Calculated properties

| compound | space group | case | method | remark | result | measured |
|---|---|---|---|---|---|---|
| a-In–Ga–Zn–O with cation ratio In:Ga:Zn = 1:2:1 | - | O atom (neighbours Ga at 1.86 Å (which has 3 O), Ga at 1.97 Å (5 O), In at 2.13 Å (5 O); 2.78 Å from the defect) at an O vacancy (charge +1; the missing O was bonded to 2 Ga and 1 Zn; nearest metals Zn at 1.8 Å, Ga at 1.8 Å, Ga at 2.9 Å, Ga at 3.2 Å and Ga at 3.2 Å) | LAK on r2SCAN geometries | not checked against measurements; a learned potential made the glass; this form is never the stable one in HSE06 | contact hyperfine parameter for O-17 -37.0 MHz; principal ¹⁷O hyperfine coupling constant of smallest magnitude -28.6 MHz; principal ¹⁷O hyperfine coupling constant of intermediate magnitude -28.7 MHz; ¹⁷O hyperfine tensor eigenvalue of greatest magnitude -53.7 MHz | - |
| reaction cyclo[CH2CH2CH2CHCHCH]* → chd* + H* on Si-terminated Mo5Si3(110) | - | chd: 1,3-cyclohexadiene | rev-vdW-DF2 | - | length of the breaking C-H bond in the transition state 1.45 Å; absolute value of the transition-state imaginary frequency, frozen slab 651 cm⁻¹; net QTAIM charge on the adsorbate in the transition state -1.45 e; ZPE correction to the forward barrier -0.13 eV | - |
| nickel adatom on free-standing single-layer 1T-ZrS2 | - | - | dielectric-dependent range-separated hybrid r2SCAN | depends on the cell's size; such values missed their lab check | (0/1-) acceptor level above the valence band 2.51 eV; (0/1-) acceptor level below the conduction band 0.35 eV; ε(0/-1) vs. vacuum -5.00 eV; (1-/2-) double acceptor level above the valence band 2.90 eV; (1-/2-) double acceptor level below the conduction band -0.04 eV; ε(-1/-2) vs. vacuum -4.61 eV | - |
| B in place of one Si atom 4.6 Å below the Si/Ti-terminated C54-TiSi2(131) surface | - | axes a < b < c | r2SCAN+rVV10 on rescaled rev-vdW-DF2 geometries | the same calculation in rev-vdW-DF2 missed its lab check on pure metals | ΔE_sub (B from BH3(g) − 3/2 H2(g), Si to Si(s)) 0.72 eV | - |
| bare Ru(0001) surface | - | tricarbonyl(2,3-dimethylbutadiene)ruthenium adsorbed on a full inhibitor layer of acetylacetone (enol) (bound by Hacac → C5H7O2* + ½ H2; 2.5 per nm²), less one molecule per cell,, supercell area 1.57 nm², p_gas = 10 Pa | transition-state theory on rev-vdW-DF2//r2SCAN+rVV10 | not checked against measurements; it binds more strongly between the inhibitors; the inhibitors move aside, over an unknown barrier; with estimated vibrations | log10(θ) at adsorption-desorption equilibrium for the intact molecule, 250 °C, reactions ignored -9.4 | - |
| palladium difluoride | #61 | - | rev-vdW-DF2 | not checked against measurements; counts from a falsely ferromagnetic state of an element; open d shells are described poorly without a U | formation energy per atom -1.15 eV/atom | PdF2 (P42/mnm): formation enthalpy = -495 kJ/mol (at 298 K, by solution calorimetry) |
| [Hf(NH2O)(OH)3(H2O)2] (solvent: water) | - | distorted pentagonal bipyramidal, singlet, ligand bound by 1 O on N and 1 amine N; ligand, in any protonation state: hydroxylamine | B3LYP-D4/C-PCM with no outer waters | - | highest normal-mode frequency (harmonic) 3853 cm⁻¹ | - |
| initially bare C-type (bixbyite) In2O3(111) after HBr adsorption to a surface coverage of 5.1 per square nanometer | - | 1.78 nm² surface cell | HSE06//r2SCAN+rVV10 | a rebuilt layer, which a real surface needn't reach | valence-band maximum (VBM) of the upper half-slab on the absolute vacuum scale -7.66 eV; local LUMO energy in the slab's upper half (vacuum level as zero) -4.60 eV | - |